crystal, space group, case, method, remark, result, observed
HfTiZnCu, P4mm, -, r2SCAN, -, "DOS near E_F (about ±0.2 eV) 0.345 states/eV per atom; mean magnitude of the group velocity on the Fermi surface 4.831 10⁵ m/s; ħω_p (directional average) 3.694 eV; in-plane Drude plasma frequency 4.180 eV; ω_p ∥ c 2.446 eV; product of resistivity and electron mean free path, averaged over directions 19.02 10⁻¹⁶ Ω m²", -
CdInGaSe2Te2, C2, at p = 3 GPa, HISS, -, computed minimum direct band gap 2.205 eV, -
CsRbF2, P4/mmm, -, SCAN+rVV10, -, directionally averaged hole effective mass (harmonic mean) 2.722 mₑ, -
Na2SiTeO6, R3, -, r2SCAN, without LO-TO splitting, ω_max(Γ) 746 cm^-1, -
YVB4, P6/mmm, -, PET-OMAD-S (machine-learned potential), without LO-TO splitting, ω_max(Γ) 793 cm^-1, -
antiperovskite tetracobalt nitride, -, +1.5% isotropic strain within the (111) plane, r2SCAN+rVV10, -, "DOS near E_F (about ±0.2 eV) 0.896 states/eV per atom; spin polarization near the Fermi level -77.76 %; largest single-site spin moment (m_max) 2.107 μB; strain energy 3.963 meV per atom; average in-plane normal stress (+ tensile, − compressive) 4.595 GPa", "Co4N (Pm-3m): ordered moment = 1.48 μB (film, for Co, 300 K, XMCD)"
boron nitride, Fmm2, at p = 2 GPa, rev-vdW-DF2, without LO-TO splitting, ω_max(Γ) 1352 cm^-1, "BN (hexagonal, AA' stacking, P63/mmc) at ambient pressure: highest zone-centre phonon = 1367 cm⁻¹ (infrared spectroscopy)"
K2PtF4, P4/mmm, -, PBEsol, -, C33 39.99 GPa; C44 11.72 GPa; polycrystalline Poisson's ratio ν (Hill average) 0.275; longitudinal wave velocity of the polycrystalline aggregate 2.932 km s⁻¹; polycrystalline transverse sound velocity 1.634 km s⁻¹; Debye temperature from elastic constants 206.3 K, -